DFT results

Calculations on PbWO5 in Pm with HSE06@PBE yield a calculated lowest direct band-gap energy E_dir of 2.296 eV.
With DFT-PBE, we obtain for Ru3LaSi2 in P6/mmm (under an applied pressure of 4 GPa) a volumetric change of -2.202 %.
Calculations on ordered Na0.5Li0.5Ta0.5Nb0.5O3 in R3 (uniaxial [1-100] strain of -0.5%) with DFT-PBE yield an average transverse strain of 0.117 %.
Experiment gives WS2 (P63/mmc) a band gap of 1.3 eV (approximate). Calculations on 2H-WS2 in P6_3/mmc with GLLB-SC yield a calculated energy band gap of 1.5 eV.
In experiments on CoSb2 (P21/c), the band gap is 0.17 eV (thermal gap). With DFT-r2SCAN, we obtain for CoSb2 in Pa-3 a calculated energy band gap of 0.0 eV.
With HSE06@PBE, we obtain for ordered In0.25Al0.75Sb0.25As0.75 in Cm a calculated energy band gap of 1.6 eV.
In experiments on PbS (Fm-3m), the formation enthalpy is -0.518 eV/atom (298 K). With rev-vdW-DF2, we obtain for PbS in P6_3mc a formation enthalpy of -0.6 eV per atom.
With PET-OMat-S (machine-learned potential), we obtain for InB5Al2N8 in I-4m2 a bulk elastic modulus of 242 GPa.
Calculations on Pb2SbNbO6 in Pmm2 with DFT-PBE (remark: doubtful: it includes the strain energy of another functional's geometry) yield a formation enthalpy of -1.5 eV per atom.
Calculations on ZnMg2O3 in P-3m1 with DFT-r2SCAN yield a calculated lowest direct band-gap energy E_dir of 3.975 eV.
Measurements on TaLiO3 (R3c) find a smallest direct gap of 4.9 eV (298 K). Calculations on ferroelectric TaLiO3 with PBE0@PBE yield a calculated lowest direct band-gap energy E_dir of 6.352 eV.
In the lab, ZnTe (F-43m) shows a highest zone-centre phonon of 176.8 cm⁻¹ (inelastic neutron scattering at room temperature). Calculations on ZnTe in P6_422 with DFT (LDA) (remark: without LO-TO splitting) yield a highest phonon wavenumber at q = 0 (without LO–TO splitting) of 207 cm⁻¹.
With PBE+D3(BJ), we obtain for ordered W0.5Mo0.5S2 in P-6m2 (uniaxial ε_[1-100] = +2%, ε⊥ = 0) a mean nearest-neighbor separation of 2.406 Å, a shortest W nearest-neighbour distance of 2.409 Å and a maximum first-shell W–neighbour separation r_max of 2.423 Å.
Calculations on CoPtOSe in R3m (ε_biax = -0.8% in the (0001) plane) with DFT-PBEsol (remark: doubtful) yield an electronic density of states near the Fermi level (within about 0.2 eV) of 0.425 states/eV per atom.
With DFT-PBE, we obtain for Ruddlesden-Popper Sr2SnO4 in I4/mmm (+2.4% biaxial strain in the (100) plane, other dimensions held) a me* of 0.33 m₀.
Calculations on NbTa5N6 in Imm2 with DFT-PBE yield a maximum first-shell Nb–neighbour separation r_max of 2.062 Å.
With PET-MAD-S 1.6 (machine-learned potential), we obtain for Hf3Ge2 in P4/mbm (+1.2% uniaxial strain along [110]) a mean atomic volume of 19 Å^3/atom.
Calculations on Pb3PtS8 in R-3m with DFT-PBE yield a modulus of rigidity (Hill average) of 18.20 GPa, an isotropic Young's modulus in the Voigt–Reuss–Hill (VRH) scheme of 45.48 GPa, an elastic constant C11 of 51.12 GPa, an elastic constant C12 of 15.30 GPa and an elastic constant C13 of 16.95 GPa.
Experimentally, WN (P-6m2) has a volume of 10.23 Å³/atom (diffraction). With DFT-PBEsol, we obtain for WN in P6_3mc a mean atomic volume of 12 Å^3/atom.
With DFT-r2SCAN, we obtain for Nb3Ga in Pm-3m an electronic density of states near the Fermi level (within about 0.2 eV) of 1.123 states/eV per atom.
Calculations on a sheet of MnSiS3 with DFT-PBE (remark: doubtful) yield a vacuum work function of 4.6 eV.
Calculations on Cu2ReCl6 in R-3 with r²SCAN+rVV10 (remark: not the ground state; without LO-TO splitting) yield a highest phonon wavenumber at q = 0 (without LO–TO splitting) of 344 cm⁻¹.
Calculations on Al2TlCP in P4mm with DFT (LDA) yield a formation enthalpy of 0.1 eV per atom.
With DFT (LDA), we obtain for TaWTe4 in P-3m1 a mean atomic volume of 25 Å^3/atom.
With WC, we obtain for HfZrTiN3 in P3m1 (+0.5% biaxial strain in the (0001) plane) an electronic density of states near the Fermi level (within about 0.2 eV) of 0.340 states/eV per atom.
Calculations on SrAg2Si2 in I4/mmm (+3% biaxial strain in the (001) plane) with PBE+D3 yield an electronic density of states near the Fermi level (within about 0.2 eV) of 0.319 states/eV per atom and a mean in-plane stress (negative in compression) of 2.906 GPa.
With PET-OMat-S (machine-learned potential), we obtain for MgSc7 in P-6m2 (-2.4% biaxial strain in the (0001) plane) a mean atomic volume of 24 Å^3/atom.
With PET-MAD-S 1.6 (machine-learned potential), we obtain for NaIO2F2 in Cmcm (ε_biax = +2.4% in the (010) plane) a strain energy of 4.675 meV/atom and a mean in-plane stress (negative in compression) of 1.861 GPa.
Calculations on Bi6TeSe5 in P3m1 with PBE+D3 yield a formation enthalpy of -0.3 eV per atom.
Calculations on Ti2LaNaO6 in Amm2 (+2.4% biaxial strain in (010), no Poisson relaxation) with DFT-PBE (remark: doubtful) yield a hole effective mass (harmonic mean over directions) of 1.300 m₀.
With vdW-DF, we obtain for Hf7CN6 in R-3m (ε_biax = -2% in the (0001) plane) an electronic density of states near the Fermi level (within about 0.4 eV) of 0.269 states/eV per atom.
Calculations on Al2GaAsSb2 in P3m1 (ε_biax = -0.75% in the (0001) plane) with DFT (LDA) yield a calculated energy band gap of 0.3 eV.